Simulation summary

zinc-blende gallium monoarsenide, neutral arsenic vacancy, 32-atom simulation cell by DFT (r2SCAN) => computed maximum gap around the Fermi energy 0.622 eV, computed E$_{gap}$ (HOMO-LUMO) 0.000 eV [measured: undoped GaAs (F-43m): band gap 1.4 eV (300 K)]
cubic ordered Sn$_{0.125}$Si$_{0.875}$C (F$\bar{4}$3m, #216) by GFN1-xTB (tight binding) => computed maximum gap around the Fermi energy 1.915 eV, computed E$_{gap}$ (HOMO-LUMO) 1.915 eV
8H-carborundum, phosphorus dopant on a silicon site (site 3 of 4), x_P = 12.5% by DFT-PBE (remark: doubtful) => computed maximum gap around the Fermi energy 0.575 eV [measured: undoped SiC (8H, P63mc): band gap 2.86 eV (indirect, exciton gap)]
cadmoselite (cadmium(II) selenide), arsenic dopant on a selenium site, substitution level 1/18 by optB88-vdW => computed maximum gap around the Fermi energy 0.393 eV, computed E$_{gap}$ (HOMO-LUMO) 0.000 eV [measured: undoped CdSe (P63mc): band gap 1.73 eV (bulk)]
rhombohedral NaLiTaNbO$_{6}$ (R3, #146), neutral native oxygen interstitial, 40-atom simulation cell by DFT-PBE => computed maximum gap around the Fermi energy 2.953 eV, computed E$_{gap}$ (HOMO-LUMO) 2.953 eV
tetragonal HfZr$_{2}$TiO$_{8}$ (I$\bar{4}$, #82), neutral titanium vacancy, 48-atom simulation cell by r²SCAN+D3(BJ)-ATM => computed maximum gap around the Fermi energy 2.202 eV, computed E$_{gap}$ (HOMO-LUMO) 0.823 eV
MnBi$_{2}$Te$_{4}$, germanium dopant on a manganese site in a sheet, substitution level 1/4 by DFT (LDA) => computed maximum gap around the Fermi energy 0.790 eV, computed E$_{gap}$ (HOMO-LUMO) 0.790 eV
hexagonal WMoSe$_{2}$Te$_{2}$ (P$\bar{6}$m2, #187), neutral selenium-on-tungsten antisite, 24-atom simulation cell by optB88-vdW => computed maximum gap around the Fermi energy 0.220 eV, computed E$_{gap}$ (HOMO-LUMO) 0.054 eV
orthorhombic aluminium thiophosphate (P222, #16), fluorine dopant on a sulfur site (site 2 of 2), substitution level 1/16 by PBE+D3(BJ) => computed maximum gap around the Fermi energy 1.697 eV, computed E$_{gap}$ (HOMO-LUMO) 0.669 eV
natrite (disodium carbonate), boron dopant on a carbon site, x_B = 12.5% by DFT (r2SCAN) => computed maximum gap around the Fermi energy 4.476 eV, computed E$_{gap}$ (HOMO-LUMO) 0.332 eV
orthorhombic LaYHf$_{2}$O$_{7}$ (Imma, #74) by PBE0@PBE => computed maximum gap around the Fermi energy 6.180 eV, computed E$_{gap}$ (HOMO-LUMO) 6.180 eV
tetragonal GeSi$_{2}$N$_{4}$ (I$\bar{4}$2d, #122) by HSE06@PBE => computed maximum gap around the Fermi energy 4.606 eV, computed E$_{gap}$ (HOMO-LUMO) 4.606 eV
rhombohedral magnesium aluminium oxide (R3m, #160) by PBE+D4 => computed maximum gap around the Fermi energy 4.352 eV, computed E$_{gap}$ (HOMO-LUMO) 4.352 eV
trigonal ordered Ga$_{0.75}$Al$_{0.25}$N (P3m1, #156), neutral lithium interstitial, 32-atom supercell at +3% (0001) epitaxial strain by DFT (r2SCAN) => computed maximum gap around the Fermi energy 2.408 eV, computed E$_{gap}$ (HOMO-LUMO) 0.000 eV [measured: Ga0.75Al0.25N (alloy, P63mc): band gap 3.95 eV (film, 106 nm, 300 K, spectroscopic ellipsometry)]
vacancy-ordered double perovskite Cs2SnCl6 (Fm-3m), neutral Cs vacancy, 36-atom cell by DFT-PBE => computed maximum gap around the Fermi energy 2.649 eV, computed E$_{gap}$ (HOMO-LUMO) 0.000 eV [measured: undoped Cs2SnCl6 (vacancy-ordered double perovskite, Fm-3m): band gap 3.9 eV]
ordered WS$_{1.5}$Se$_{0.5}$, neutral selenium-on-sulfur antisite (site 3 of 3) in a sheet, 36-atom simulation cell by HSE06@PBE => computed maximum gap around the Fermi energy 2.439 eV, computed E$_{gap}$ (HOMO-LUMO) 2.439 eV
zinc-blende InAs (F-43m), neutral As vacancy, 32-atom cell by HSE03 => computed maximum gap around the Fermi energy 0.714 eV, computed E$_{gap}$ (HOMO-LUMO) 0.000 eV, maximum local spin moment 0.025 Bohr magnetons [measured: undoped InAs (cubic, F-43m): band gap 0.36 eV (300 K)]
rhombohedral indium gallium zinc oxide (R3m, #160) by HSE06@PBE => computed maximum gap around the Fermi energy 3.066 eV, computed E$_{gap}$ (HOMO-LUMO) 3.066 eV [measured: InGaZnO4 (R-3m): band gap 3.5 eV (single crystal)]
InGaAl2N4 (P3m1), Mg_Ga defect, 1 in 4 by HSEsol => computed maximum gap around the Fermi energy 2.289 eV, computed E$_{gap}$ (HOMO-LUMO) 0.000 eV
Pb2ZrTiO6 (Pm) by PBE+U => computed maximum gap around the Fermi energy 2.461 eV, computed E$_{gap}$ (HOMO-LUMO) 2.461 eV
monoclinic Al$_{4}$Te$_{2}$SeS (Pm, #6) by RPBE => computed maximum gap around the Fermi energy 1.552 eV, computed E$_{gap}$ (HOMO-LUMO) 1.552 eV
TiSiO4 (Cmmm) by DFT-PBE => computed maximum gap around the Fermi energy 1.105 eV, computed E$_{gap}$ (HOMO-LUMO) 1.105 eV
ThHf2O6 (P-31m), N substituting for O, 2.78% N by hybrid DFT (HSE06) (remark: doubtful) => computed maximum gap around the Fermi energy 2.850 eV
cubic ordered Mg$_{0.25}$Zn$_{0.75}$O (Pm$\bar{3}$m, #221), neutral lithium interstitial, 32-atom simulation cell by DFT (r2SCAN) => computed maximum gap around the Fermi energy 1.830 eV, computed E$_{gap}$ (HOMO-LUMO) 0.000 eV [measured: Mg0.25Zn0.75O (alloy, P63mc): band gap 3.83 eV (film, optical absorption)]
orthorhombic GeTi$_{3}$O$_{8}$ (Immm, #71), neutral titanium vacancy (site 1 of 2), 36-atom simulation cell by DFT (r2SCAN) (remark: doubtful: the moment doesn't fit the electron count, so bands are partly filled on this k-mesh) => computed maximum gap around the Fermi energy 1.384 eV, computed E$_{gap}$ (HOMO-LUMO) 0.000 eV
monoclinic In$_{2}$GaAsP$_{2}$ (Cc, #9) by DFT-PBEsol => computed maximum gap around the Fermi energy 0.495 eV, computed E$_{gap}$ (HOMO-LUMO) 0.495 eV
In3AlP4 (Pmm2) by hybrid DFT (HSE06) => computed maximum gap around the Fermi energy 1.850 eV, computed E$_{gap}$ (HOMO-LUMO) 1.850 eV [measured: In3AlP4 (alloy, P63mc): band gap 2.05 eV (nanostructure, 300 K, cathodoluminescence)]
rhombohedral tetraaluminium tricarbide, neutral carbon vacancy (6-fold site), 49-atom supercell at +1.5% (0001) epitaxial strain by HSEsol (remark: doubtful) => computed maximum gap around the Fermi energy 0.811 eV [measured: undoped Al4C3 (R-3m): band gap 2.0 eV (approximate value)]
β-trisilicon tetranitride (P6$_{3}$/m, #176) by mBJ => computed maximum gap around the Fermi energy 5.727 eV, computed E$_{gap}$ (HOMO-LUMO) 5.727 eV [measured: Si3N4 (amorphous): band gap 5.0 eV (stoichiometric)]
hexagonal Rb$_{3}$Cr$_{2}$Cl$_{9}$ (P6$_{3}$/mmc, #194), neutral chlorine vacancy (5-fold site), 28-atom simulation cell by DFT-PBEsol => computed maximum gap around the Fermi energy 0.452 eV, computed E$_{gap}$ (HOMO-LUMO) 0.452 eV
triclinic In$_{6}$P$_{5}$Sb (P1, #1), neutral phosphorus-on-indium antisite (site 5 of 6), 36-atom simulation cell by PBE0+D4 => computed maximum gap around the Fermi energy 1.412 eV, computed E$_{gap}$ (HOMO-LUMO) 1.412 eV [measured: In6P5Sb (alloy, F-43m): band gap 1.03 eV (film, 10 K, fit to optical absorption spectrum)]
monoclinic MgZnSi$_{2}$N$_{4}$ (Pc, #7), carbon dopant on a nitrogen site (site 4 of 4), substitution level 1/16 by PBEsol0 => computed maximum gap around the Fermi energy 2.738 eV, computed E$_{gap}$ (HOMO-LUMO) 2.654 eV, total magnetic moment per cell 1 Bohr magnetons, maximum local spin moment 0.350 Bohr magnetons